Computed values

At the PBEsol level, ordered PbS0.75Te0.25 (No. 166) shows a volume of 27 Å³ per atom.
At the PET-OMat-S (machine-learned potential) level, Cd2PI (No. 160) (+2% uniaxial strain along [1-100]) shows a volume of 34 Å³ per atom.
According to PBEsol, Ge2Bi2Te5 (No. 8) (-1% biaxial strain in the (010) plane) has a volume of 31 Å³ per atom.
At the PBE+D3(BJ) level, Sr3Fe2O5Br2 (No. 139) (+1.5% biaxial strain in the (001) plane) (remark: not the ground state) shows a volume of 17 Å³ per atom. Experiment gives unstrained Sr3Fe2O5Br2 (I4/mmm) a volume of 16.56 Å³/atom (diffraction).